First-principles data

- USbSe (P4/nmm): GGA-PBEsol volume 24 Å³/atom; vs lab value: volume 25.20 Å³/atom (diffraction)